DFT results

Task: estimate the DFT-r2SCAN result for Ca2ZnAl6 (C2/m).
Answer: V/N 20.0 Å^3/atom

Task: estimate the DFT (LDA) result for MgTl₂SiSe₄ (No. 121) (biaxial ε∥ = -1%, (001) plane).
Answer: strain energy 1.056 meV per atom and mean biaxial stress (tension positive) -0.684 GPa

Q: What does AM05 give for HfTaSi (No. 129)?
A: The average DOS within approximately ±0.4 eV of the Fermi level is 0.431 states/eV per atom.

Task: estimate the MS1 result for Ca₂PbS₃ (No. 164).
Answer: calculated lowest direct band-gap energy E_dir 2.535 eV

Task: estimate the DFT-PBEsol result for LuSc₂F₉ (No. 148).
Answer: ε∞ (isotropic average) 2.691, orientationally averaged refractive index in the long-wavelength limit 1.640 and ne − no 0.007

Q: What does DFT-HSE06 give for Cu₃Ge (tricopper germanide) (No. 221)?
A: The wavenumber of the lowest-lying optical phonon at the Brillouin zone centre (negative if imaginary) is 132.3 1/cm.

Task: estimate the PET-OMAD-S (machine-learned potential) result for Al₇PSb₆ (No. 119).
Answer: second-order elastic constant C44 38.56 GPa, Poisson's ratio (Voigt–Reuss–Hill average) 0.269, empirical Vickers hardness estimate 4.511 GPa, longitudinal wave speed cL in a polycrystal 4.821 km/s, transverse acoustic velocity vT in polycrystalline form 2.709 km/s and Debye temperature from elastic constants 296.6 K

Q: What does DFT-HSE06 give for MgScZr (No. 156)?
A: The bulk elastic modulus is 59 GPa.

Task: estimate the DFT-r2SCAN result for BaPb3O4 (I4mm) (+1.5% uniaxial strain along [100]) (remark: without LO-TO splitting).
Answer: highest phonon wavenumber at q = 0 (without LO–TO splitting) 459 1/cm

Task: estimate the AM05 result for Sr2PdCu (R3m).
Answer: average DOS within approximately ±0.2 eV of the Fermi level 0.665 states/eV per atom and average Fermi velocity 4.667 10⁵ m/s

Task: estimate the DFT-PBEsol result for Ga₅AlP₂As₄ (No. 146) (+1.2% [11̄00] uniaxial strain).
Answer: V/N 21.9 Å^3/atom

Task: estimate the DFT-PBEsol result for Ti₃C₂As (No. 194).
Answer: electrical resistivity at 300 K 38.6 μΩ-cm

Q: What does DFT-PBEsol give for HfNbAsP (No. 187)?
A: The average DOS within approximately ±0.2 eV of the Fermi level is 0.431 states/eV per atom, the isotropic shear modulus μ (Hill approximation) is 90.02 GPa, the Hill-averaged Young's modulus is 227.2 GPa, the second-order elastic constant C11 is 240.4 GPa, the second-order elastic constant C12 is 103.0 GPa and the second-order elastic constant C13 is 123.1 GPa.

Q: What does DFT-r2SCAN give for PdRh₂Ga₃ (No. 123)?
A: The calculated Eg is 0.00 eV.

Task: estimate the DFT-PBEsol result for Na₂HfAs₂ (No. 164) (remark: without LO-TO splitting).
Answer: highest phonon wavenumber at q = 0 (without LO–TO splitting) 216 1/cm

Task: estimate the DFT-PBEsol result for CsMgInBr₂Cl₄ (No. 5).
Answer: bulk elastic modulus 16 GPa

Q: What does DFT-PBEsol give for Sc₃InO (No. 47) (remark: without LO-TO splitting)?
A: The highest phonon wavenumber at q = 0 (without LO–TO splitting) is 485 1/cm.

Task: estimate the DFT-r2SCAN result for Zn₂SnO₄ (dizinc stannate) (No. 121).
Answer: wavenumber of the lowest-lying optical phonon at the Brillouin zone centre (negative if imaginary) 126.4 1/cm, ε∞ (isotropic average) 3.946 and orientationally averaged refractive index in the long-wavelength limit 1.986
Measurements on Zn2SnO4 (Fd-3m) find an electronic permittivity of 4.06 (film, optical reflectance) and a refractive index of 2.

Task: estimate the DFT-r2SCAN result for HfGeO₄ (hafnium germanate) (No. 65).
Answer: calculated lowest direct band-gap energy E_dir 2.259 eV

Task: estimate the DD-RSH-CAM result for KTl2TaO4 (Cm) (-1% biaxial strain in the (001) plane).
Answer: calculated Eg 4.69 eV

Task: estimate the r2SCAN+D3(BJ)-ATM+SOC result for Mg₃Cu₄Al (No. 123) (using the Mg₃Rh₄Al cell parameters).
Answer: average DOS within approximately ±0.2 eV of the Fermi level 0.245 states/eV per atom

Task: estimate the vdW-DF-cx result for Ba2Zn3 (P-3m1).
Answer: V/N 28.9 Å^3/atom

Q: What does MACE-MPA-0 (machine-learned potential) give for Cd₂Be₂S₃Se (No. 38) (under an applied pressure of 5 GPa)?
A: The V/N is 19.1 Å^3/atom.

Task: estimate the HSE12 result for Ca₂Pt₂Sn (No. 71) (remark: without LO-TO splitting).
Answer: highest phonon wavenumber at q = 0 (without LO–TO splitting) 203 1/cm

Task: estimate the DFT-PBEsol result for shirokshinite (KNaMg₂Si₄O₁₀F₂).
Answer: εs 7.3

Task: estimate the LAK result for Sn2AsPS6 (R3).
Answer: hole effective mass (harmonic mean over directions) 0.825 m_0

Task: estimate the rVV10 result for SbO2At (Cmcm) (+2% biaxial strain in the (001) plane).
Answer: average DOS within approximately ±0.2 eV of the Fermi level 0.560 states/eV per atom, strain energy 6.837 meV per atom and mean biaxial stress (tension positive) 2.490 GPa

Task: estimate the rVV10 result for Ge₂BiNbO₆ (No. 146).
Answer: calculated lowest direct band-gap energy E_dir 2.482 eV

Q: What does DFT (LDA) give for SnCd₃SSe₃ (No. 160) (remark: doubtful: it includes the strain energy of another functional's geometry)?
A: The E_form is -0.49 eV per atom.

Task: estimate the evGW0@PBEsol result for Al₂CO (aluminium monoxycarbide) (No. 166).
Answer: calculated Eg 2.02 eV

Task: estimate the DFT-PBEsol result for Ga₄SiGe₃O₁₄ (No. 166).
Answer: electron effective mass m* 0.22 m_0

Q: What does DFT-PBEsol give for YTiIr₂Al (No. 119)?
A: The E_form is -0.84 eV per atom.